Calculated properties

[r2SCAN+rVV10] Sc3Nb2Bi3 (P63/mcm): bulk modulus = 96 GPa
[DFT (r2SCAN)] Co7Hf4Si4 (P-43m, cubic): bulk modulus = 194 GPa
[r2SCAN+rVV10] VAg2CsSeS3 (Pna2_1, orthorhombic): bulk modulus = 18 GPa
[DFT (r2SCAN)] PtCe4O9 (Fmmm, orthorhombic): bulk modulus = 183 GPa
[r2SCAN+rVV10] SnZrNa2Te4 (P2/c, monoclinic): bulk modulus = 33 GPa
[DFT (r2SCAN)] ScBiO4 (Cmmm, orthorhombic): bulk modulus = 166 GPa
[DFT (r2SCAN)] Na2Ba2(O2)3 (C2/m): bulk modulus = 66 GPa
[DFT (r2SCAN)] Pd3SiTe5 (P31m, trigonal): bulk modulus = 33 GPa
[DFT (r2SCAN)] Sr9Ge2S8 (P2): bulk modulus = 41 GPa
[r2SCAN+D4] CuI (P-3m1, trigonal): bulk modulus = 23 GPa; vs expt.: CuI (F-43m): bulk modulus = 35.5 GPa
[DFT (r2SCAN)] TaSbO4F2 (P-3m1): bulk modulus = 57 GPa
[DFT (r2SCAN)] CeTl2O3 (C2/m, monoclinic): bulk modulus = 72 GPa
[r2SCAN+rVV10] Bi3Ba6O (Cmc2_1, orthorhombic): bulk modulus = 23 GPa
[r2SCAN+rVV10] Sn2NaAs3 (Cmc2_1, orthorhombic): bulk modulus = 20 GPa
[DFT (r2SCAN)] HfGeO4 (P1, triclinic): bulk modulus = 225 GPa; vs expt.: HfGeO4 (I41/a): bulk modulus = 242 GPa (high-pressure angle-dispersive powder X-ray diffraction)
[DFT (r2SCAN)] Ga2Ni2SmCa (P4mm, tetragonal): bulk modulus = 67 GPa